DFT results

## La3CoO in Pm-3m, No. 221
MACE-MPA-0 (machine-learned potential) results
volume per atom: 24.5 Å³ per atom

## Rh3Ag2 in R-3m, No. 166
r2SCAN results
volume per atom: 15.0 Å³ per atom

## Al5N3O3 in Pmm2, No. 25
r2SCAN results
volume per atom: 11.3 Å³ per atom

## MoPtSi in Cmmm
r2SCAN results
volume per atom: 14.6 Å³ per atom

## TiO2 in P63/mmc
PBEsol results
volume per atom: 24.2 Å³ per atom
measured: TiO2 (P42/mnm): volume = 10.39 Å³/atom (300 K, diffraction)

## In4Al2P3Sb2As in R3, No. 146, -0.75% biaxial strain in the (10-10) plane
PET-OMat-S+D3(BJ) (machine-learned potential) results
volume per atom: 26.6 Å³ per atom

## CsRbK2Cl4 in P2/m, No. 10
PBEsol results
volume per atom: 34.2 Å³ per atom

## InGaPSb in P3m1
LDA results
volume per atom: 26.2 Å³ per atom

## PbSnTe2 in P4/mmm, No. 123
revTPSS results
volume per atom: 33.1 Å³ per atom

## defect chalcopyrite CdAl2Te4
PBEsol results
volume per atom: 31.6 Å³ per atom

## GaSnBi2 in Fm-3m
r2SCAN results
volume per atom: 27.4 Å³ per atom

## TiBi2RuO6 in R3, No. 146
MACE-MPA-0 (machine-learned potential) results
volume per atom: 12.8 Å³ per atom

## ScIn6GaN8 in P3m1
r2SCAN results
volume per atom: 15.0 Å³ per atom

## SrCaIrAuIn4 in P1, No. 1, +1% biaxial strain in the (001) plane
PBEsol results
volume per atom: 23.5 Å³ per atom

## Ga4AlAs3Sb2 in Imm2, No. 44
SevenNet-0+D3(BJ) (machine-learned potential) results
volume per atom: 25.0 Å³ per atom

## Cs2RhI5 in P4/mmm, No. 123
PBEsol results
volume per atom: 42.9 Å³ per atom

## A15 V3Ge in Pm-3n, No. 223, +1% uniaxial strain along [110]
PET-OMAD-S (machine-learned potential) results
volume per atom: 13.0 Å³ per atom
measured: unstrained V3Ge (Pm-3n): volume = 13.69 Å³/atom (diffraction)

## Hf4MoSi3 in I4/mcm, No. 140, -0.8% biaxial strain in the (110) plane
SevenNet-0 (machine-learned potential) results
volume per atom: 17.2 Å³ per atom

## CsInCl3 in Pm-3m, No. 221
r2SCAN results
volume per atom: 31.6 Å³ per atom

## FeIrO4 in I41md, No. 109
PBEsol results
volume per atom: 9.6 Å³ per atom

## SiGe2 in P6222, No. 180
PBEsol results
volume per atom: 17.4 Å³ per atom

## Na3TeF in Pm-3m, No. 221, +0.5% biaxial strain in the (001) plane
revTPSS results
volume per atom: 20.7 Å³ per atom

## Ni2AuAgPb4 in P2/m
BEEF-vdW results
volume per atom: 23.8 Å³ per atom

## Rb2Li4UO6 in P-3m1, No. 164
MACE-MPA-0 (machine-learned potential) results
volume per atom: 14.7 Å³ per atom